| Compound | Space group | experiment | Functional | Remark | Computed bandgap [eV] |
|---|---|---|---|---|---|
| scandium thiophosphate | P-1, triclinic | - | HSE06 | - | 2.73 |
| C6H12CaN4O9S2 | P-1, triclinic | - | HSE06 | - | 5.94 |
| SrAu6Al | P4/mmm, tetragonal | - | r²SCAN | - | 0.00 |
| Tl2CaHgF6 | P-1, triclinic | - | HSE06 | - | 4.35 |
| CuPO4 | I-4, tetragonal | - | HSE06 | - | 1.78 |
| Li3Sm2YTe6 | C2/m, monoclinic | - | r²SCAN+rVV10 | 4f levels left out | 1.12 |
| cubic double perovskite barium yttrium niobate | - | band gap = 3.8 eV (powder, diffuse reflectance) | HSE06 | - | 4.50 |
| PbCrTeO6 | C2, monoclinic | - | HSE06 | - | 1.82 |
| Sr3Ag8 | Immm, orthorhombic | - | r²SCAN | - | 0.00 |
| CsRb2AgF4 | Cmcm, orthorhombic | - | HSE06 | - | 4.68 |
| Ag2CuPTe4 | I-4, tetragonal | - | HSE06 | - | 0.48 |
| LaRhGeSi | P21/m, monoclinic | - | HSE06 | - | 0.00 |
| Tl2(OH)Br | P21/m, monoclinic | - | HSE06 | - | 2.38 |
| C17H17BrClNO3 | P-1, triclinic | - | HSE06 | - | 3.73 |
| cesium scandium double molybdate | P-3m1, trigonal | - | GW (G0W0 from r²SCAN) | - | 6.41 |
| Ba7Sr2 | P-62m, hexagonal | - | r²SCAN | - | 0.00 |